{"compound": "B2PSb", "space_group": "C2/m", "method": "PET-OMat-S (machine-learned potential)", "volume [Å³ per atom]": 13.0}
{"compound": "Ti3Zn2Al", "space_group": "P4/mmm", "method": "LAK", "volume [Å³ per atom]": 16.1}
{"compound": "Ti4C3O", "space_group": "Cmmm", "method": "HISS", "volume [Å³ per atom]": 9.8}
{"compound": "In2Al3GaAs4P2", "space_group": "Cm", "system": "P = 3 GPa", "method": "r2SCAN", "volume [Å³ per atom]": 22.9}
{"compound": "CaCdNH", "space_group": "P63mc", "method": "SevenNet-0 (machine-learned potential)", "volume [Å³ per atom]": 15.6}
{"compound": "ZrTa2Nb3", "space_group": "P4/mmm", "method": "HSE06", "volume [Å³ per atom]": 18.8}
{"compound": "RuO2", "space_group": "P42/mnm", "system": "+1% strain applied along the [100] axis", "method": "HSE06", "volume [Å³ per atom]": 10.2, "lab value": "unstrained RuO2 (P42/mnm): volume 10.46 Å³/atom (diffraction)"}
{"compound": "Hf3W3Ge2Si", "space_group": "P-62m", "method": "MACE-MPA-0 (machine-learned potential)", "volume [Å³ per atom]": 16.7}